Simulation summary

Crystal & Symmetry & Case & experiment & Theory & Result \\
\hline
cubic AlB$_{3}$P$_{4}$ & P$\bar{4}$3m, no. 215 & - & - & PBEsol+D3 & volume per atom 13.8 Å3/atom \\
(10$\bar{1}$0)-oriented rhombohedral Y$_{2}$CO surface & R$\bar{3}$m, no. 166 & 6.0-Å-thick slab & - & DFT-r2SCAN & specific surface energy 2.21 J/m2 \\
cesium hexaiodostannate double perovskite & - & - & - & PET-OMat-S (machine-learned potential) & bulk modulus B$_{0}$ 6 GPa \\
BN & P-6m2 & Si substituting for N (site 2 of 2), 1 in 18 & undoped BN (P-6m2): optical gap 6.04 eV (deep-UV cryogenic micro-photoluminescence of the exciton) & rev-vdW-DF2 & calculated maximum gap around the Fermi energy 2.231 eV; calculated highest occupied to lowest unoccupied eigenvalue gap 0.532 eV \\